First-principles data

At the WC level, Pt2WGa in Fm-3m shows a mean density of states in a window of roughly ±0.2 eV centred on EF of 0.802 states/eV per atom and an average vF of 4.449 10⁵ m/s.
At the PBE level, rock-salt GaAs in Fm-3m shows a mean density of states in a window of roughly ±0.2 eV centred on EF of 0.546 states/eV per atom and an average vF of 9.380 10⁵ m/s.
According to MS2, Hf3SnO8 in I2_12_12_1 (remark: doubtful: it includes the strain energy of another functional's geometry) has an enthalpy of formation of -3.2 eV/atom.
At the PBEsol level, Co3PdTe4 in P2/m (remark: doubtful) shows a mean density of states in a window of roughly ±0.2 eV centred on EF of 0.941 states/eV per atom.
According to PBE, WIr3O8 in C2/m (remark: doubtful: it includes the strain energy of another functional's geometry) has an enthalpy of formation of -1.1 eV/atom.
At the MACE-MPA-0+D3(BJ) (machine-learned potential) level, Mo3WS5Se3 in P3m1 ((0001) in-plane biaxial strain of -1.6%) shows a V/N of 18 Å³/atom.
According to MACE-MPA-0 (machine-learned potential), CSiO4 in C222_1 has a V/N of 11 Å³/atom.
Measurements on LaCu2Ge2 (I4/mmm) find a = 4.265, c = 10.17 Å (CeAl2Ga2 type). According to PBEsol, LaCu2Ge2 in I4/mmm has a volumetric mass density of 7.761 g/cm3, an average nearest-neighbor distance of 2.594 Å, a unit-cell edge length a of 4.177 Å, a unit-cell edge length c of 10.09 Å and a ⟨dNN⟩ (La site, 16-fold coordination) of 3.243 Å.
At the LDA level, Pb2TiRuO6 in P4/mmm shows a V/N of 12 Å³/atom.
At the WC level, NbMoN in P3m1 shows a calculated band gap Eg of 0.0 eV.
According to revPBE, La2MnAlO6 in C2/m has a net spin moment of 0.4 Bohr magnetons per atom.
At the SevenNet-l3i5 (machine-learned potential) level, HfS2 in I4_1/amd shows a lowest optical-branch frequency at the BZ center (negative for an imaginary mode) of 50.60 cm^-1.
According to PBE, Al2AsSb in R3m ((0001) in-plane biaxial strain of +1.6%) has a lowest optical-branch frequency at the BZ center (negative for an imaginary mode) of 60.54 cm^-1.
At the rev-vdW-DF2 level, rhombohedral graphite (C) in R-3m (initial space group C2/m) shows an E − E(P63/mmc) of 0.16 meV per atom.
In the lab, MnGeO3 (Pbca) at ambient pressure shows a volume of 12.20 Å³/atom (diffraction). According to rigid-ion Morse (force field), ilmenite-type MnGeO3 in R-3 (at p = 5 GPa) has a V/N of 10 Å³/atom.
At the GFN1-xTB (tight binding) level, Ti4CN3 in C2/m shows a Hill shear modulus of 111.5 GPa and a Young's modulus (Voigt–Reuss–Hill average) of 289.8 GPa.